Crystal; Space group; Functional; Theoretical energy band gap [eV]; experiment
Rb4HfO4; No. 2; r²SCAN; 3.21; -
Cd2Sn2AsP3; No. 5; r²SCAN+rVV10; 0.59; -
CaCd2As2; P-3m1; evGW0; 1.08; -
Ag2ZnSnTe4; I-4; r²SCAN+rVV10; 0.43; -
baddeleyite-type TaON; -; HSE; 3.17; band gap 2.4 eV (powder, diffuse reflectance)
Mg2GaAsN4; No. 31; G0W0 with spin-orbit coupling; 3.98; -
LiSiBO4; No. 82; HSE; 8.57; -
monazite-type LaAsO4; P21/c; HSE; 6.41; -